Computed values

BaNd2CoO5 (space group Immm, No. 71); hybrid DFT (HSE06) (remark: 4f moments left out); largest atomic moment: 2.49 μB; magnetisation: 0.00 T [lab value: ordered moment 3.08 μB (for Co, 1.5 K, neutron powder diffraction)]
pyrochlore Y2Ti2O7 (space group Fd-3m), interstitial He; DFT (r2SCAN); binding energy of one added He atom: -1.28 eV; volume that one added He atom takes up: 4.6 Å³; change of the cell's net moment with one He atom added: 0.00 μB
inverse perovskite Ti3AlN, (100) facet; DFT (r2SCAN); surface energy: 1.80 J/m²
HfCuGe (space group I4/mmm, No. 139), (112) facet; the study of adsorption in HSE06+D4 (starting from r²SCAN's structures); adsorption energy of O by HSE06+D4: -0.93 eV
polar orthorhombic zirconium dioxide; DFT (r2SCAN); volume: 11.4 Å³ per atom [lab value: volume 11.28 Å³/atom (diffraction)]
ZrRh (space group Pm-3m, No. 221), (110) facet; DFT (r2SCAN); surface energy: 1.47 J/m²
titanium nitride fluoride (space group Pmmn, No. 59), temperature: 300, carriers: electrons, doping: 19; DFT (r2SCAN); ratio of the best axis's peak power factor with electrons at 300 K by AMSET to the worst axis's at that doping: 1000; peak figure of merit with electrons at 300 K for an assumed lattice: 0.44; electrons' deformation potential: 2.5 eV; electronic permittivity, as AMSET was given it: 7.7
Bi24PdTe23Se24 (space group P1, No. 1), (001) facet; r²SCAN+rVV10; surface energy: 0.35 J/m²
Ni4PdPt3 (space group P4mm, No. 99); DFT (r2SCAN); density: 14.75 g/cm³; energy above competing phases: 24 meV/atom; cohesive energy: 5.05 eV/atom; states at Fermi level: 0.92 per eV per atom
ordered Ba2SiTe2.5Se1.5 (space group P1, No. 1), (100) facet; r²SCAN+rVV10; surface energy: 0.40 J/m²
Ti2Au (space group I4/mmm, No. 139); DFT (r2SCAN); formation energy: -0.37 eV per atom
Ag2InBSe4 (space group I-4); hybrid DFT (HSE06); calculated least direct gap: 1.63 eV; calculated band gap with spin-orbit coupling: 1.50 eV
Sr3Sb2O8 (space group R-3m, No. 166); DD-r²SCANH with spin-orbit coupling; calculated band gap: 6.06 eV
BaSn(PO4)2 (space group C2/m, No. 12), point defect Si_P; the study of a defect (r²SCAN, against HSE06's band edges); defect's formation energy in mid-gap, under the growth that favours it: 0.83 eV
Fe8Co2Si (space group C2/m); DFT (r2SCAN); largest atomic moment: 2.83 μB; magnetisation: 2.25 T; size of the spin polarisation at Fermi level: 31 %; lead of parallel spins over the best other order: 57 meV per magnetic atom
HfSnO4 (space group P2/c); derived from HSE06, and from the study of self-trapping (r²SCAN, with the carrier's self-interaction removed), with any spin-orbit correction; calculated band gap, with any spin-orbit shift, less the depth of the self-trapped electron's level: 3.68 eV